First-principles data

Stillinger-Weber (force field) predicts that ZnTe (zinc telluride) (remark: without LO-TO splitting) has a highest phonon wavenumber at q = 0 (without LO–TO splitting) of 280 1/cm. In the lab, it shows a highest zone-centre phonon of 176.8 cm⁻¹ (inelastic neutron scattering at room temperature).
DFT-PBE gives CuPt-ordered GaP$_{0.5}$As$_{0.5}$ (+0.75% biaxial strain in the (0001) plane) (remark: without LO-TO splitting) a highest phonon wavenumber at q = 0 (without LO–TO splitting) of 336 1/cm.
MACE-MPA-0 (machine-learned potential) predicts that Li₂PbNAs (P4/mmm, No. 123) (-0.5% biaxial strain in the (001) plane) (remark: without LO-TO splitting) has a highest phonon wavenumber at q = 0 (without LO–TO splitting) of 503 1/cm.
PET-OMat-S+D3(BJ) (machine-learned potential) predicts that Sc2Se3 (R-3m) (remark: without LO-TO splitting) has a highest phonon wavenumber at q = 0 (without LO–TO splitting) of 294 1/cm.
PET-MAD-S 1.6 (machine-learned potential) predicts that Ba$_{2}$O$_{6}$TiZr (P4mm) (+2% uniaxial strain along [100]) (remark: without LO-TO splitting) has a highest phonon wavenumber at q = 0 (without LO–TO splitting) of 721 1/cm.
rigid-ion Morse (force field) gives Al$_{2}$O$_{6}$SrZr (Imm2) (remark: without LO-TO splitting) a highest phonon wavenumber at q = 0 (without LO–TO splitting) of 884 1/cm.
DFT-r2SCAN gives diamond (carbon) (remark: without LO-TO splitting) a highest phonon wavenumber at q = 0 (without LO–TO splitting) of 1323 1/cm. Measurements on it find a highest zone-centre phonon of 1332 cm⁻¹ (diamond, single crystal, Raman).
DFT (LDA) predicts that a nanosheet of ordered MoTe$_{1.5}$S$_{0.5}$ (+4.8% biaxial strain in its plane) (remark: without LO-TO splitting) has a highest phonon wavenumber at q = 0 (without LO–TO splitting) of 364 1/cm.
DFT-PBE gives Zr2HfO6 (P-3m1) (at 10 GPa) (remark: without LO-TO splitting) a highest phonon wavenumber at q = 0 (without LO–TO splitting) of 624 1/cm.
DFT-PBE predicts that Ru (ruthenium) (-1.5% biaxial strain in the (10-10) plane) (remark: without LO-TO splitting) has a highest phonon wavenumber at q = 0 (without LO–TO splitting) of 277 1/cm.
PET-OMAD-S (machine-learned potential) gives Zr2Ti2CN3 (R3m) (remark: without LO-TO splitting) a highest phonon wavenumber at q = 0 (without LO–TO splitting) of 639 1/cm.
DFT-PBE gives anatase-type tin dioxide (I4$_{1}$/amd) (remark: without LO-TO splitting) a highest phonon wavenumber at q = 0 (without LO–TO splitting) of 683 1/cm. Experimentally, SnO2 (rutile, P42/mnm) has a highest zone-centre phonon of 782 cm⁻¹ (single crystal, B2g, Raman active).